Computed values

tetragonal CsCo2Se2 [I4/mmm, tetragonal], Br-for-Se substitution (BrSe), 1/10 substitution by HSE06 => density of states within about 0.4 eV of the Fermi level 0.165 states/eV per atom, spin polarisation near the Fermi level -62.25 %, net spin moment of the cell 24 μB, largest spin moment on one atom 2.248 μB
tetragonal ZnAl2Se4 (zinc aluminum selenide) [P-42m, tetragonal], Ga-for-Zn substitution (GaZn), 1/8 substitution by HSE06 => calculated widest gap near the Fermi level 2.026 eV, calculated gap between filled and empty levels 0.414 eV, net spin moment of the cell 1 μB, largest spin moment on one atom 0.249 μB [measured: undoped ZnAl2Se4 (I-4): band gap 3.52 eV (13 K, optical energy gap)]
cubic MgTiZn2 [Fm-3m, cubic], (110) slab, thickness t = 8.9 Å by PET-MAD-S 1.6 (machine-learned potential) => surface energy 1.3 J/m²
monoclinic AgBO2 (silver metaborate) [C2/c, monoclinic], (001) slab, thickness t = 3.8 Å by r2SCAN => ionization potential 6.5 eV